Calculated properties

potarite (HgPd) by PBE → V/N 18.1 A^3/atom [observed: volume = 16.95 Å³/atom (diffraction)]
monoclinic MgSiO3 (magnesium metasilicate) [C2/m, monoclinic] by MACE-MPA-0 (machine-learned potential) → V/N 10.4 A^3/atom [observed: MgSiO3 (Pbca): volume = 10.43 Å³/atom (diffraction)]
LaTiO2S [P4/mmm] by PBEsol → V/N 14.8 A^3/atom
monoclinic ordered CoGe0.25Si0.75 [Pm, monoclinic] by revPBE → V/N 12.3 A^3/atom
Co2PtPdSi2 [P-4m2], +3% uniaxial strain along [001] by PBE → V/N 14.1 A^3/atom
rhombohedral yttrium vanadium boride Y2V17B3 [R-3m, rhombohedral] by PBE → V/N 14.6 A^3/atom
HfMoSi2C4 [P3m1], -2% biaxial strain in the (0001) plane by PET-OMat-S (machine-learned potential) → V/N 12.1 A^3/atom
LaTaO4 [Cmc21], +0.5% biaxial strain in the (001) plane by LDA → V/N 13.2 A^3/atom [observed: unstrained LaTaO4 (Cmc21): volume = 13.70 Å³/atom (diffraction)]
tetragonal Ir-Sn compound Ir5Sn7 [I4mm, tetragonal], uniaxial strain ε = +3% along [001] by MACE-MPA-0 (machine-learned potential) → V/N 20.6 A^3/atom
trigonal GeSi2 [P3m1, trigonal], uniaxial strain ε = -1% along [0001] by r2SCAN → V/N 20.8 A^3/atom
monoclinic Sn3GeSi2N8 [Pm, monoclinic], biaxial ε∥ = -0.75%, (001) plane by SevenNet-0 (machine-learned potential) → V/N 13.9 A^3/atom
Mn3AgN [P-4m2] by PBE → V/N 12.4 A^3/atom [observed: Mn3AgN (Pm-3m): volume = 12.99 Å³/atom (diffraction)]
Hf3ZrC2N2 [C2/m], -2.4% biaxial strain in the (001) plane by PET-OMat-S (machine-learned potential) → V/N 11.8 A^3/atom
rhombohedral Bi2Se3 [R-3m], +3% biaxial strain in the (0001) plane by GFN1-xTB (tight binding) → V/N 26.2 A^3/atom [observed: unstrained Bi2Se3 (R-3m): volume = 28.38 Å³/atom (diffraction)]
B2 RuAl [Pm-3m] by PBE → V/N 13.6 A^3/atom [observed: volume = 13.39 Å³/atom (diffraction)]
monoclinic Cu2AuAgLa4Se8 [P2, monoclinic], uniaxial strain ε = -3% along [010] by PET-OMat-S (machine-learned potential) → V/N 24.7 A^3/atom